DFT results

W2SeTe3 (P-6m2), P3m1 order with 0% unlike pairs by GLLB-SC -> electron band mass 0.44 mₑ
SiC (P63mc), -1% biaxial strain in the (0001) plane by GFN1-xTB (tight binding) -> electron band mass 0.56 mₑ; vs measured: unstrained SiC (α, wurtzite, P63mc): electron mass 0.6 m_e
BaTiO2S (Pm), -2.4% uniaxial strain along [010], other dimensions held by PBE (remark: doubtful) -> electron band mass 1.13 mₑ
SnSiO4 (Cmmm), -1% biaxial strain in the (001) plane by PBEsol+D3(BJ) -> electron band mass 0.28 mₑ
GeSiN2O (Cc), +0.5% biaxial strain in the (100) plane by PBE -> electron band mass 0.42 mₑ
wurtzite ZnS (P63mc), +1.5% uniaxial strain along [1-100] by PBE -> electron band mass 0.17 mₑ; vs measured: unstrained ZnS (P63mc): electron mass 0.28 m_e (experimental value quoted from Madelung's 1992 compilation)
cubic perovskite HfCaO3 (No. 221), P = 1.5 GPa by r²SCAN -> electron band mass 0.51 mₑ
ordered Zr0.25Ti0.75O2 (No. 21), ε = +1.5% along [010], all other strain components zero by rev-vdW-DF2 -> electron band mass 0.69 mₑ
ordered Cd0.5Zn0.5SiO3 (No. 146), ε = +3% along [1-100], all other strain components zero by PBEsol -> electron band mass 0.30 mₑ
NbScSr2O6 (No. 123) by PBEsol (remark: doubtful) -> electron band mass 0.42 mₑ
InGaS2 (P-3m1) by PBE+D3(BJ) -> electron band mass 0.17 mₑ
ordered Sn0.2Si0.8 (No. 8), biaxially strained by +0.5% in the (010) plane by PBE (remark: doubtful: the gap is so narrow that the bands may be inverted) -> electron band mass 0.25 mₑ